[r2SCAN+rVV10 shifted to the HSE06 gap] Mg(ClO2)2·6H2O (#137): refractive index at 589 nm (E ⊥ c) = 1.52, RI at 589 nm (along c) = 1.48
[r2SCAN+U shifted to the HSE06 gap] BaNi3C4O12 (#155): refractive index at 589 nm (E ⊥ c) = 1.85, RI at 589 nm (along c) = 1.66
[r2SCAN+rVV10 shifted to the HSE06 gap] Pa6CCl15 (#107): refractive index at 589 nm (E ⊥ c) = 2.01, RI at 589 nm (along c) = 1.80
[r2SCAN+U shifted to the HSE06 gap] Ti3O4 (Fmm2): a-axis refractive index at 589 nm = 2.52, real part of the refractive index for E ∥ b at 589 nm = 5.23, RI at 589 nm (along c) = 2.48
[r2SCAN shifted to the HSE06 gap] GaCaIO6 (#163): refractive index at 589 nm (E ⊥ c) = 1.85, RI at 589 nm (along c) = 1.80
[r2SCAN shifted to the HSE06 gap+SOC] NaBiGe2Cl8 (P-1): n(589 nm) at 46° from c = 2.14, n(589 nm) at 45° from c = 2.28, n (λ = 589 nm, E at 37° to b) = 2.31
[r2SCAN+rVV10 shifted to the HSE06 gap] C13H17BrCl2N2OPtS (#2): n(589 nm) at 15° from c = 1.76, n (λ = 589 nm, E at 40° to a) = 1.86, n (λ = 589 nm, E at 34° to b) = 1.90
[r2SCAN shifted to the HSE06 gap] Mg3N2 (magnesium nitride) (#167): refractive index at 589 nm (E ⊥ c) = 2.32, RI at 589 nm (along c) = 2.56 [experimental value: Mg3N2 (Ia-3): refractive index 2.3 (film, at 886 nm, spectroscopic ellipsometry)]
[r2SCAN shifted to the HSE06 gap] IrK2H2F8 (#14): real part of the refractive index for E ∥ b at 589 nm = 1.47, n(589 nm) at 4° from c = 1.50, index of refraction at 589 nm approximately perpendicular to the bc-plane = 1.54
[r2SCAN shifted to the HSE06 gap] beta-copper pyrophosphate: n (λ = 589 nm, E at 28° to a) = 1.65, n(589 nm) at 48° from c = 1.83, real part of the refractive index for E ∥ b at 589 nm = 1.87
[r2SCAN+rVV10 shifted to the HSE06 gap] PbIBr2 (C2/m): real part of the refractive index for E ∥ b at 589 nm = 2.09, n(589 nm) at 47° from c = 2.12, n (λ = 589 nm, E at 19° to a) = 2.80
[r2SCAN+rVV10 shifted to the HSE06 gap] GaKRb2As2 (#72): a-axis refractive index at 589 nm = 3.18, real part of the refractive index for E ∥ b at 589 nm = 3.30, RI at 589 nm (along c) = 3.15